DFT results

tetragonal Ti2ZrCN2 in I4/mmm, (110)-plane biaxial strain: -4.5%, cell clamped out of plane by DFT (r2SCAN) => electronic density of states near the Fermi level (within about 0.2 eV) 0.333 states/eV per atom, strain energy 109.4 meV atom⁻¹, average in-plane stress (tensile positive) -40.59 GPa
tetragonal Si2P2O in I4/mmm by DFT (PBE) => electronic density of states near the Fermi level (within about 0.2 eV) 0.217 states/eV per atom
orthorhombic ordered Hf0.4Zr0.4Ti0.2N in Immm, -2% biaxial strain parallel to (010) by DFT (r2SCAN) => electronic density of states near the Fermi level (within about 0.2 eV) 0.314 states/eV per atom, strain energy 19.40 meV atom⁻¹, average in-plane stress (tensile positive) -14.22 GPa
orthorhombic Ru5PdGe2Si in Amm2 by DFT (PBE) => electronic density of states near the Fermi level (within about 0.2 eV) 0.836 states/eV per atom
trigonal niobium tungsten chromium nitride (NbWCrN3) in P3m1 by DFT (LDA) (remark: not the ground state; doubtful) => electronic density of states near the Fermi level (within about 0.2 eV) 0.614 states/eV per atom
trigonal ordered ReS1.5Te0.5 in P3m1 by PBE+D3(BJ) => electronic density of states near the Fermi level (within about 0.2 eV) 0.728 states/eV per atom, spin polarization near E_F 16.15 %, largest single-site spin moment (m_max) 0.344 μB
TiAu2 in I4/mmm by revPBE => electronic density of states near the Fermi level (within about 0.2 eV) 0.564 states/eV per atom, avg. Fermi velocity v_F 2.224 10⁵ m/s, spin polarization near E_F 38.55 %, largest single-site spin moment (m_max) 0.223 μB
orthorhombic intermetallic Ti2NbCo2Al3 in Pmm2, -3.6% uniaxial deformation along [100] by DFT (PBE) => electronic density of states near the Fermi level (within about 0.2 eV) 0.912 states/eV per atom, spin polarization near E_F 10.28 %, largest single-site spin moment (m_max) 0.583 μB, strain energy 5.955 meV atom⁻¹, longitudinal stress in uniaxial tension (+) or compression (−) -3.042 GPa
rhombohedral SnGeSb2S5 in R3m by DFT (LDA) => electronic density of states near the Fermi level (within about 0.2 eV) 0.131 states/eV per atom
cubic intermetallic AgCuPdAl in F-43m, with the lattice vectors of AgCuPdSn by DFT (LDA) => electronic density of states near the Fermi level (within about 0.2 eV) 0.356 states/eV per atom, avg. Fermi velocity v_F 10.33 10⁵ m/s
fcc Co by DFT (r2SCAN) => electronic density of states near the Fermi level (within about 0.2 eV) 0.702 states/eV per atom, avg. Fermi velocity v_F 5.210 10⁵ m/s, spin polarization near E_F -65.01 %, largest single-site spin moment (m_max) 1.915 μB [experimental value: Co (cubic close-packed (fcc), nanocrystalline, Fm-3m): ordered moment = 1.8 μB (film, 21.6 nm, for Co, 300 K, SQUID magnetometry)]
rhombohedral InGaNSb in R3m, (0001)-plane biaxial strain: +2%, cell clamped out of plane by DFT (PBE) => electronic density of states near the Fermi level (within about 0.2 eV) 0.197 states/eV per atom, average in-plane stress (tensile positive) 2.650 GPa
hexagonal lanthanum iron silicide (LaFe3Si2) in P6/mmm by DFT (PBEsol) (remark: doubtful) => electronic density of states near the Fermi level (within about 0.2 eV) 1.075 states/eV per atom
monoclinic PtCoGeSi in Pm, under an applied pressure of 7.5 GPa by rVV10 => electronic density of states near the Fermi level (within about 0.2 eV) 0.238 states/eV per atom
B2 TiRh by DFT (PBEsol) => electronic density of states near the Fermi level (within about 0.2 eV) 1.430 states/eV per atom, total-energy difference E − E_P-6m2 -267.0 meV atom⁻¹
monoclinic tantalum tungsten sulfide (TaWS4) in P2/m by r2SCAN+rVV10 => electronic density of states near the Fermi level (within about 0.2 eV) 0.481 states/eV per atom
hexagonal close-packed Sr by DFT (PBEsol) => electronic density of states near the Fermi level (within about 0.2 eV) 1.304 states/eV per atom, direction-averaged ω_p 2.038 eV, Drude plasma frequency for light polarized along c 2.283 eV, direction-averaged ρλ 31.90 10⁻¹⁶ Ω m², basal-plane ρλ 43.25 10⁻¹⁶ Ω m², c-axis resistivity scaling figure of merit (ρ_0λ) 20.92 10⁻¹⁶ Ω m²
L12 MnPt3, under an applied pressure of 3 GPa by DFT (PBE) => electronic density of states near the Fermi level (within about 0.2 eV) 0.789 states/eV per atom, avg. Fermi velocity v_F 4.170 10⁵ m/s, spin polarization near E_F 29.01 %, largest single-site spin moment (m_max) 3.720 μB [experimental value: MnPt3 (Cu3Au type, Pm-3m) at ambient pressure: ordered moment = 3.64 μB (for Mn, ordered state)]
Fe3Co2Ni in P4/mmm, -3% biaxial strain in the (001) plane by DFT (PBE) => electronic density of states near the Fermi level (within about 0.2 eV) 1.070 states/eV per atom, spin polarization near E_F -71.39 %, largest single-site spin moment (m_max) 2.770 μB, strain energy 5.635 meV atom⁻¹, average in-plane stress (tensile positive) -0.641 GPa
trigonal ordered W0.5Mo0.5N in P-3m1 by DFT (LDA) => electronic density of states near the Fermi level (within about 0.2 eV) 0.454 states/eV per atom, avg. Fermi velocity v_F 7.215 10⁵ m/s
NbTi4N5 in R-3m by DFT (PBEsol) => electronic density of states near the Fermi level (within about 0.2 eV) 0.428 states/eV per atom
Re2S3Se in P3m1 by PBE+D3(BJ) => electronic density of states near the Fermi level (within about 0.2 eV) 0.776 states/eV per atom, G_Hill 30.10 GPa, E_Hill 75.19 GPa, elastic tensor component C11 104.9 GPa, elastic tensor component C12 15.38 GPa, elastic tensor component C13 33.92 GPa
orthorhombic lead tin telluride (PbSnTe2) in Pmma, +0.5% biaxial strain parallel to (001) by DFT (PBE) (remark: doubtful) => electronic density of states near the Fermi level (within about 0.2 eV) 0.088 states/eV per atom
rhombohedral intermetallic Co3PdNi3 in R3 by DFT (PBEsol) => electronic density of states near the Fermi level (within about 0.2 eV) 1.045 states/eV per atom, spin polarization near E_F -70.93 %, largest single-site spin moment (m_max) 1.702 μB
rock-salt TiN in Fm-3m, +3% uniaxial strain along [001] by DFT (r2SCAN) => electronic density of states near the Fermi level (within about 0.2 eV) 0.422 states/eV per atom, avg. Fermi velocity v_F 7.060 10⁵ m/s, strain energy 12.16 meV atom⁻¹, longitudinal stress in uniaxial tension (+) or compression (−) 14.03 GPa
Sr2Pd4As2SbP in P4mm by DFT (r2SCAN) => electronic density of states near the Fermi level (within about 0.2 eV) 0.406 states/eV per atom
tetragonal barium titanium tantalum oxide (Ba2TiTaO6) in P4/mmm, +0.8% uniaxial deformation along [001] by DFT (r2SCAN) => electronic density of states near the Fermi level (within about 0.2 eV) 0.236 states/eV per atom, strain energy 0.605 meV atom⁻¹, longitudinal stress in uniaxial tension (+) or compression (−) 1.981 GPa
cubic intermetallic Pt2MnGa in Fm-3m by DFT (PBEsol) => electronic density of states near the Fermi level (within about 0.2 eV) 0.518 states/eV per atom, avg. Fermi velocity v_F 6.037 10⁵ m/s, spin polarization near E_F -18.33 %, largest single-site spin moment (m_max) 3.671 μB
cubic intermetallic NaHg3 in Pm-3m by PBEsol+D3(BJ) => electronic density of states near the Fermi level (within about 0.2 eV) 0.318 states/eV per atom, avg. Fermi velocity v_F 11.17 10⁵ m/s
rhombohedral HgSiSb2 in R3m by optB88-vdW => electronic density of states near the Fermi level (within about 0.2 eV) 0.243 states/eV per atom, avg. Fermi velocity v_F 9.438 10⁵ m/s
orthorhombic SbB3N4 in Pmm2 by DFT (LDA) => electronic density of states near the Fermi level (within about 0.2 eV) 0.206 states/eV per atom
CdMnO2 in R-3m, at 15 GPa by DFT (PBE) (remark: doubtful) => electronic density of states near the Fermi level (within about 0.2 eV) 0.164 states/eV per atom, spin polarization near E_F 84.12 %